DFT results

Compound	Case	experiment	Functional	IP [eV]
3R-WS₂	atomically thin sheet, 1L	WS2 (R3m): ionisation energy 5.74 eV (film, 1 layer)	TASK	5.82